DFT results

rhombohedral InAl4N4Sb (R3m) by PET-OMat-S (machine-learned potential) => lowest zone-center optical phonon frequency (negative if imaginary) 20.65 cm-1
trigonal FrK2F3 (P-3m1), +1.2% uniaxial deformation along [0001] by hybrid DFT (HSE06) => lowest zone-center optical phonon frequency (negative if imaginary) 47.54 cm-1
orthorhombic Ba3Zn2O5 (Immm) by CHGNet 0.3.0 (machine-learned potential) (remark: without LO-TO splitting) => highest Γ-point phonon frequency 418 cm-1
trigonal BaLaPd2As2 (P-3m1) by DFT (r2SCAN) => ρ_ph(300 K) in the ab plane 17.18 μΩ cm, ρ_c (phonon-limited, 300 K) 1060 μΩ cm, EPC constant λ 0.268, electronic mean free path ℓ at 300 K 11.79 nm
monoclinic SnCl2 (C2/m) by vdW-DF-cx => V/N 27.0 Å3/atom [experimental value: SnCl2 (Pnma): volume 26.49 Å³/atom (diffraction)]
trigonal Ba2SrAs2 (P-3m1), +1.5% (0001) biaxial strain, out-of-plane dimension fixed by PET-OMAD-S (machine-learned potential) => strain-induced change in total energy 3.941 meV atom⁻¹, average in-plane normal stress (+ tensile, − compressive) 1.160 GPa
CdZnGeS4 (I-4) by vdW-DF-cx => m_e* 0.20 m0
TiSi2-type RuAl2, biaxially strained by +1% in the (100) plane by DFT (LDA) => V/N 13.6 Å3/atom
hexagonal LuCuO2 (P63/mmc) by hybrid DFT (HSE06) => calculated band gap E_g 3.85 eV
tetragonal TaCo3 (I4/mmm) by PBEsol+DMFT => calculated band gap E_g 0.00 eV
cubic Cs3TeH (Pm-3m) by hybrid DFT (HSE06) => calculated band gap E_g 3.06 eV
hexagonal TaZrC2 (P-6) by SCAN => V/N 13.4 Å3/atom
triclinic Hf2TeSeS8 (P-1) by rVV10 => incompressibility 37 GPa
orthorhombic MgCd2Zn2O5 (Imm2) by MACE-MPA-0+D3(BJ) (machine-learned potential) => E_f -1.64 eV/atom
CuInSn (F-43m) by DFT-PBEsol => incompressibility 73 GPa
Hf3Ru2Pt (P4/mmm), on the lattice of Hf3Ru2Ni by DFT-PBEsol => N(E) within ~0.2 eV of E_F 0.641 states/eV per atom